Calculated properties

Crystal & Space group & Case & Method & Theoretical energy band gap [eV] & experimental value \\
\hline
MgO (magnesium monoxide) & - & - & GW (G₀W₀@PBEsol) & 7.24 & band gap 7.7 eV (direct, optical) \\
BaCa7Zn4S12 & Pm & - & DFT-PBE & 2.31 & - \\
W$_2$CSi & R$\bar{3}$m & - & revPBE & 0.00 & - \\
Cu$_4$O$_2$SeS & P2 & biaxially strained by -2.25% in the (001) plane, cell otherwise fixed & DFT-PBEsol & 0.00 & - \\
strontium zirconium titanium oxide (Sr$_2$ZrTiO$_6$) & P4/mmm & - & PBEsol+U & 2.59 & - \\
sodium lanthanum zirconium oxide (NaLaZr$_2$O$_6$) & Imm2 & - & HSE06@PBE & 5.61 & - \\
copper niobium oxide (CuNbO$_3$) & R$\bar{3}$c & - & DFT-PBE & 0.33 & CuNbO3 (C2/m): band gap 1.89 eV (powder, diffuse reflectance) \\
molybdenum tin sulfide (MoSn$_3$S$_8$) & R$\bar{3}$m & biaxially strained by +2% in the (0001) plane, cell otherwise fixed & DFT-PBE & 0.00 & - \\
ordered W$_{0.5}$Mo$_{0.5}$Se$_2$ & P$\bar{6}$m2 & - & HSE06@PBE & 1.36 & W0.5Mo0.5Se2 (monolayer, P63/mmc): optical gap 1.63 eV (monolayer, 12 K, photoluminescence) \\
Pb2HfSnO6 & P4/mmm & - & DFT-PBEsol & 2.41 & - \\
CdI$_2$ (cadmium diiodide) & - & sheet, -1% equibiaxial in-plane strain & HSE06@PBE & 3.31 & - \\
InAlPAs & P3m1 & biaxially strained by -2.4% in the (0001) plane & GW (G₀W₀@LDA) & 0.81 & - \\
In$_3$GaSe$_2$S$_2$ & P3m1 & - & GW (G₀W₀@PBE) & 1.30 & - \\
niobium platinum selenide (NbPtSe$_4$) & P2/m & - & DFT-PBE & 0.00 & - \\
Al$_2$BP$_3$ & P3m1 & using the Ga$_2$BP$_3$ cell parameters & DFT-HSE06 & 1.75 & - \\
ordered Mg$_{0.5}$Zn$_{0.5}$O & P3m1 & P3m1 atomic arrangement with 33% mixed pairs & HSE06@PBE & 3.27 & Mg0.5Zn0.5O (alloy, P63mc): band gap 4.5 eV (film) \\